Simulation summary

r2SCAN meta-GGA run on Fe7Pt24 in Pm-3m, No. 221 finished: largest atomic moment = 3.59 μB, magnetisation = 0.60 T, size of the spin polarisation at Fermi level = 16 %, lead of parallel spins over the best other order = -12 meV per magnetic atom
r²SCAN+U run on Mg4FeO5 in I4/m finished: largest atomic moment = 3.42 μB, magnetisation = 0.00 T, lead of parallel spins over the best other order = -34 meV per magnetic atom
r2SCAN meta-GGA run on Fe2MnSi in Ama2, No. 40 finished: largest atomic moment = 2.72 μB, magnetisation = 1.84 T, size of the spin polarisation at Fermi level = 10 %, lead of parallel spins over the best other order = 29.1 meV per magnetic atom; vs measured: Fe2MnSi (Fm-3m): saturation moment per atom 0.625 μB (isothermal magnetization at 100 K)
r2SCAN meta-GGA run on Ni17Cd6Sn3 in P-3, No. 147 (remark: the magnetic order is undecided) finished: largest atomic moment = 0.72 μB, magnetisation = 0.00 T, size of the spin polarisation at Fermi level = 0.00 %, lead of parallel spins over the best other order = -3 meV per magnetic atom
r2SCAN meta-GGA run on EuAl35ON35 in P3m1, No. 156 (remark: the magnetic order is undecided) finished: largest atomic moment = 6.44 μB, magnetisation = 0.11 T, lead of parallel spins over the best other order = 0.0 meV per magnetic atom
r²SCAN+rVV10 run on K3Ti8Sb6Te4 in R-3m, No. 166 finished: largest atomic moment = 0.67 μB, magnetisation = 0.00 T, size of the spin polarisation at Fermi level = 2 %, lead of parallel spins over the best other order = -16 meV per magnetic atom
r2SCAN meta-GGA run on Zr4Co7Cu in R-3m, No. 166 finished: largest atomic moment = 1.57 μB, magnetisation = 0.46 T, size of the spin polarisation at Fermi level = 5 %
r2SCAN meta-GGA run on Ba6La3Cu6Ta3O25 in Pmm2, No. 25 finished: largest atomic moment = 0.57 μB, magnetisation = 0.00 T, size of the spin polarisation at Fermi level = 0.00 %, lead of parallel spins over the best other order = -46 meV per magnetic atom